First-principles data

Task: estimate the PBEsol+D3 result for a neutral V_Li center (4-fold site) in rhombohedral Li2Cd2PSb (R3m) (supercell of 24 atoms).
Answer: calculated occupied-unoccupied gap 0.000 eV

Task: estimate the DFT-HSE06 result for T′-La4Ni3O8.
Answer: maximum local spin moment 0.793 μ_B

Q: What does MS0 give for In2AlSb3 (Cmc21) (remark: doubtful: it includes the strain energy of another functional's geometry)?
A: The ΔEf is 0.01 eV atom⁻¹.

Q: What does HSE12 give for NbMo6 (R-3)?
A: The average DOS within approximately ±0.4 eV of the Fermi level is 0.386 states/eV per atom.

Task: estimate the DFT-PBEsol result for a Pd_Rh center in tetragonal intermetallic CrRh (P4/mmm) (1 of 16 replaced).
Answer: substitutional energy 0.39 eV

Task: estimate the OFR2 result for a W_Ti center (8-fold site) in hexagonal titanium germanide Ti5Ge3 (P63/mcm) (1 of 20 replaced) (remark: doubtful: it includes the strain energy of another functional's geometry).
Answer: substitutional energy 1.05 eV

Q: What does DFT-PBEsol give for a (100) film of intermetallic Ba3Al2Sn2 (approx. thickness 11 Å, In instead of the outermost Al)?
A: The mean nearest-neighbor separation is 3.086 angstrom, the z_max − z_min of the atomic positions is 9.828 angstrom and the dNN between a substituted site and the rest of the film is 2.962 angstrom.

Q: What does EAM (force field) give for the (100) surface of Fe4Pd4Ni (I4/mmm) (8.0 Å film)?
A: The surface energy γ is 1.87 J/m^2.

Task: estimate the DFT-PBEsol result for Zn substituting for Ag in La5AgSn2 (I4/mmm) (1 in 4).
Answer: substitutional energy -0.07 eV

Task: estimate the HISS result for monoclinic silver scandium oxide AgScO2 (C2/m).
Answer: calculated energy gap 4.26 eV
Measurements on AgScO2 (R-3m) find an optical gap of 3.8 eV (powder, diffuse reflectance).

Task: estimate the OFR2 result for an Au_Pt center (9-fold site) in hexagonal intermetallic HfPtAl (P-62c) (1 of 12 replaced) (remark: doubtful: it includes the strain energy of another functional's geometry).
Answer: substitutional energy 1.40 eV

Q: What does DFT-HSE06 give for a neutral In interstitial in La14InSn (P4/mmm) (32-atom cell)?
A: The average DOS within approximately ±0.4 eV of the Fermi level is 1.048 states/eV per atom.

Task: estimate the GAM result for a neutral V_In center (site 3 of 3) in monoclinic indium gallium nitride In3Ga2N5 (Cm) (supercell of 30 atoms).
Answer: net magnetic moment of the simulation cell (spin only) 2.99 μ_B and maximum local spin moment 0.531 μ_B

Q: What does DFT-PBEsol give for a Cd_Si center (site 2 of 2) in orthorhombic SiO2 (Ibam) (dopant: Cd, 16.7%) (remark: doubtful: this method may have relaxed the cell to another structure than the given one)?
A: The reflectivity at 589 nm is 3.729 %, the n at 589 nm is 1.137 and the imaginary refractive index (589 nm) is 0.397.

Q: What does PET-OMat-S (machine-learned potential) give for monoclinic titanium tantalum niobium carbide TiTa2Nb2C4 (Cm)?
A: The polycrystalline transverse sound velocity is 3.900 km s⁻¹ and the elastic-constant Debye temperature TD is 557.9 K.

Task: estimate the DFT (LDA) result for orthorhombic Sr3Zn6Ga3PbGe2 (Fmm2).
Answer: average DOS within approximately ±0.4 eV of the Fermi level 0.261 states/eV per atom

Q: What does PET-OMat-S+D3(BJ) (machine-learned potential) give for a tetragonal Cs2SnBr4I2(100) slab (I4/mmm) (thickness t = 4.0 Å)?
A: The surface energy γ is 0.15 J/m^2.

Task: estimate the DFT-PBEsol result for the (100) surface of BaAgSeF (P4/nmm) (8.6 Å film).
Answer: valence band maximum below the vacuum level 3.81 eV

Task: estimate the MACE-MPA-0 (machine-learned potential) result for monoclinic AgAsO2 (C2).
Answer: ΔEf -0.94 eV atom⁻¹

Q: What does DFT-HSE06 give for a neutral Ir-on-Ni antisite in IrNiCu2Al4 (Cmm2) (32-atom cell, from the pure elements) (remark: doubtful: it includes the strain energy of another functional's geometry)?
A: The formation energy E_f is -1.69 eV.

Task: estimate the optB88-vdW result for a cubic intermetallic HfNbMnCo(110) slab (F-43m) (thickness t = 4.3 Å).
Answer: magnetic moment per atom 0.44 μ_B/atom

Q: What does DFT-HSE06 give for a Pt_Co center (next to 8 Si) in tetragonal vanadium cobalt silicide VCo3Si5 (I-4m2) (1 of 12 replaced)?
A: The average DOS within approximately ±0.4 eV of the Fermi level is 0.233 states/eV per atom.

Q: What does DFT-r2SCAN give for a neutral V_Sc center in tetragonal scandium iridium cobalt boride ScIrCoB2 (I-4m2) (supercell of 25 atoms)?
A: The average DOS within approximately ±0.4 eV of the Fermi level is 0.451 states/eV per atom.

Task: estimate the DFT-PBEsol result for N substituting for O (1-fold site) in Sn3PO4F3 (P1) (1 in 12).
Answer: net magnetic moment of the simulation cell (spin only) 1 μ_B and maximum local spin moment 0.150 μ_B